DFT results

KNaAl2Te4 (space group I422, No. 97), -1.5% [001] uniaxial strain | DFT (r2SCAN) | average volume per atom: 31 Å³ per atom
GaAlO3 (space group R3c, No. 161), (0001)-plane biaxial strain: +0.8% | DFT (PBE) | electron band mass: 0.31 m_e
GaAlPSb (space group Pmm2, No. 25), [010], [001] shear strain component = +4.5% | PBE0@PBE (remark: doubtful: the step to a band edge, which was taken from another method's bands, may not hold here) | theoretical E_g: 1.5 eV
AuCu2AsSe3S (space group Cm, No. 8), -1.5% [001] uniaxial strain | DFT (PBE) | average volume per atom: 23 Å³ per atom
Ga3AlO6 (space group Cm, No. 8), +3% biaxial strain in (001), no Poisson relaxation | DFT (PBE) (remark: doubtful) | orientationally averaged effective hole mass (harmonic average): 0.895 m_e
La2ScAlO6 (space group P4/mmm), at 2.5 GPa | HSE03 | theoretical lowest direct bandgap: 4.144 eV
YAlO3 (yttrium orthoaluminate) (space group R-3c, No. 167) | hybrid DFT (HSE06) | theoretical E_g: 6.8 eV
Bi2Te2S, sheet | DFT (r2SCAN) | electron band mass: 0.11 m_e
rock-salt RbH (space group Fm-3m), -1% biaxial strain in the (001) plane | hybrid DFT (HSE06) | theoretical E_g: 3.9 eV; vs lab value: unstrained RbH (Fm-3m): band gap = 4.91 eV (powder, optical transmission)
Pt3Ni3Sb2 (space group P-4m2, No. 115) | PET-OMat-S (machine-learned potential) (remark: without LO-TO splitting) | maximum zone-center phonon frequency (no LO-TO splitting): 193 cm⁻¹
SiGe (space group P3m1, No. 156) | GFN1-xTB (tight binding) | c33: 149.6 GPa | c44: 29.45 GPa
PbSb (space group P4/mmm, No. 123) | DFT (r2SCAN) | average volume per atom: 31 Å³ per atom